## Pb2Ge2SeS2Te3 (Cm)
r2SCAN meta-GGA results
average DOS within approximately ±0.4 eV of the Fermi level: 0.364 states/eV per atom

## Cd3 Se1 Te2 (No. 5)
DFT (PBEsol) results
average DOS within approximately ±0.4 eV of the Fermi level: 0.069 states/eV per atom

## α-Sn (Fd-3m), Ga substituting for Sn, 1 in 32
r2SCAN meta-GGA results
remark: doubtful
average DOS within approximately ±0.4 eV of the Fermi level: 0.140 states/eV per atom

## ordered Mg₀.₂Cd₀.₈Ag (No. 123)
DFT (PBE) results
average DOS within approximately ±0.4 eV of the Fermi level: 0.251 states/eV per atom

## C1 Ge1 Si2 (No. 1), neutral antisite carbon on the silicon sublattice (site 4 of 6), 36-atom cell
PW91 results
average DOS within approximately ±0.4 eV of the Fermi level: 0.077 states/eV per atom

## S2 Te2 V1 W1 (No. 156), bromine-for-tellurium substitution (next to 3 W), 25% Br
vdW-DF results
average DOS within approximately ±0.4 eV of the Fermi level: 0.537 states/eV per atom
spin polarisation near the Fermi level: -14.80 %
total magnetization of the cell: 1.335 Bohr magnetons
maximum site-projected spin moment: 0.652 Bohr magnetons

## orthorhombic NiGe
DFT (PBE) results
average DOS within approximately ±0.4 eV of the Fermi level: 0.339 states/eV per atom

## C2 N2 Ti1 W3 (No. 156), phosphorus-for-carbon substitution (next to 6 W), 1 in 8
DFT (PBE) results
average DOS within approximately ±0.4 eV of the Fermi level: 0.353 states/eV per atom

## silver subfluoride (Ag₂F) (No. 164), neutral native silver interstitial, 27-atom cell
DFT (PBEsol) results
average DOS within approximately ±0.4 eV of the Fermi level: 0.147 states/eV per atom

## C1 Ge1 Si10 (No. 8)
DFT-LDA results
average DOS within approximately ±0.4 eV of the Fermi level: 0.090 states/eV per atom
alloy formation enthalpy from the C2/m parent compounds GeSi₅ and CSi₅: -2.054 meV per atom

## FeCoPdNi (Pmmm)
MS2 results
average DOS within approximately ±0.4 eV of the Fermi level: 0.429 states/eV per atom
spin polarisation near the Fermi level: -32.95 %
maximum site-projected spin moment: 3.034 Bohr magnetons

## C1 N1 Zr3 (No. 161)
DFT (PBEsol) results
average DOS within approximately ±0.4 eV of the Fermi level: 0.603 states/eV per atom

## B4 Co1 Fe3 (No. 38), neutral carbon at an interstitial site, 24-atom cell
RPBE results
average DOS within approximately ±0.4 eV of the Fermi level: 0.615 states/eV per atom
spin polarisation near the Fermi level: -20.48 %
total magnetization of the cell: 4.808 Bohr magnetons
maximum site-projected spin moment: 0.790 Bohr magnetons

## Cu12AlZnBi2 (P-6m2), Pb substituting for Bi, 25% Pb
PBE+D3(BJ) results
average DOS within approximately ±0.4 eV of the Fermi level: 0.303 states/eV per atom

## Ir1 O4 Ti1 (No. 65)
LDA (VWN) results
average DOS within approximately ±0.4 eV of the Fermi level: 0.369 states/eV per atom

## B1 Hf2 O1 (No. 166)
DFT (PBE) results
average DOS within approximately ±0.4 eV of the Fermi level: 0.288 states/eV per atom

## Ba6 Na1 Sc1 (No. 187), neutral native scandium interstitial, 24-atom cell
DFT (PBE) results
average DOS within approximately ±0.4 eV of the Fermi level: 1.828 states/eV per atom

## Mo1 Nb1 S2 Se2 (No. 187), antimony-for-selenium substitution, 1 in 8
rev-vdW-DF2 results
average DOS within approximately ±0.4 eV of the Fermi level: 0.343 states/eV per atom

## Mo1 S4 Ta1 (No. 187), chlorine-for-sulfur substitution (next to 3 Ta), under -1% of biaxial strain in the (0001) plane, 25% Cl
DFT (PBEsol) results
remark: doubtful: the average over energy may be far from the value at the Fermi level itself, and can even change the other way
average DOS within approximately ±0.4 eV of the Fermi level: 0.057 states/eV per atom

## C3 Ge3 Si4 Sn2 (No. 25), aluminum-for-silicon substitution (next to 4 Ge), 1 in 8
r2SCAN+rVV10 results
average DOS within approximately ±0.4 eV of the Fermi level: 0.092 states/eV per atom

## SrAl4 (I4/mmm)
DFT (PBEsol) results
average DOS within approximately ±0.4 eV of the Fermi level: 0.294 states/eV per atom

## As1 Fe2 (No. 129)
DFT (PBEsol) results
average DOS within approximately ±0.4 eV of the Fermi level: 0.999 states/eV per atom
spin polarisation near the Fermi level: -54.21 %
maximum site-projected spin moment: 2.170 Bohr magnetons
measured: ordered moment = 1.28 μB (for Fe, neutron diffraction)

## Bi7 Pt4 Sb1 (No. 146), neutral antisite antimony on the platinum sublattice (next to 6 Bi), 24-atom cell
DFT (PBEsol) results
average DOS within approximately ±0.4 eV of the Fermi level: 0.413 states/eV per atom

## C1 Si3 (No. 156), neutral silicon vacancy (site 1 of 9), 36-atom cell
WC results
average DOS within approximately ±0.4 eV of the Fermi level: 0.169 states/eV per atom

## maldonite (Au₂Bi), neutral antisite bismuth on the gold sublattice, 24-atom cell
r2SCAN meta-GGA results
remark: doubtful
average DOS within approximately ±0.4 eV of the Fermi level: 0.348 states/eV per atom

## Al3 Cu2 Ir1 (No. 65), neutral iridium vacancy, 24-atom cell
DFT (PBEsol) results
average DOS within approximately ±0.4 eV of the Fermi level: 0.243 states/eV per atom

## Mo1 N2 Ru1 (No. 194)
r2SCAN meta-GGA results
average DOS within approximately ±0.4 eV of the Fermi level: 0.732 states/eV per atom

## Fe4 Na1 Sb12 (No. 204)
optB86b-vdW results
average DOS within approximately ±0.4 eV of the Fermi level: 0.727 states/eV per atom
spin polarisation near the Fermi level: -55.22 %
maximum site-projected spin moment: 0.750 Bohr magnetons
measured: ordered moment = 0.25 μB (for Fe)

## Sn1 Te4 Zr1 (No. 10), neutral antisite tellurium on the tin sublattice, 24-atom cell
PBE+D3(BJ) results
average DOS within approximately ±0.4 eV of the Fermi level: 0.481 states/eV per atom

## B2 Ru3 Y1 (No. 191), neutral yttrium vacancy, 36-atom cell
r2SCAN meta-GGA results
average DOS within approximately ±0.4 eV of the Fermi level: 0.724 states/eV per atom

## Ca1 In2 (No. 194)
DFT (PBEsol) results
average DOS within approximately ±0.4 eV of the Fermi level: 0.205 states/eV per atom

## B2 MgLu (Pm-3m), neutral Lu vacancy, 32-atom cell
DFT (PBEsol) results
average DOS within approximately ±0.4 eV of the Fermi level: 0.971 states/eV per atom